DFT results

When TaCu intermetallic (space group Pmmn) is calculated with GGA-PBEsol, the lowest optical phonon at the zone centre (negative if imaginary) is 112.8 cm⁻¹, the electron-phonon coupling constant λ is 0.387 and the electrons' mean free path at 300 K is 7.226 nm.
When α-Sn (under 0.5 GPa pressure) is calculated with GGA-PBEsol, the volume is 34.4 Å³/atom. In experiments on Sn (Fd-3m) at ambient pressure, the volume is 34.19 Å³/atom (diffraction).
When ScTiNi4Al2 intermetallic (space group P4/mmm) (using the ScTiCu4Al2 cell parameters) is calculated with r2SCAN+rVV10, the density of states within about 0.2 eV of the Fermi level is 0.659 states/eV per atom.
We ran r²SCAN on Ag2HgS2Se2Si (space group C2) and found that its computed smallest direct gap is 0.815 eV.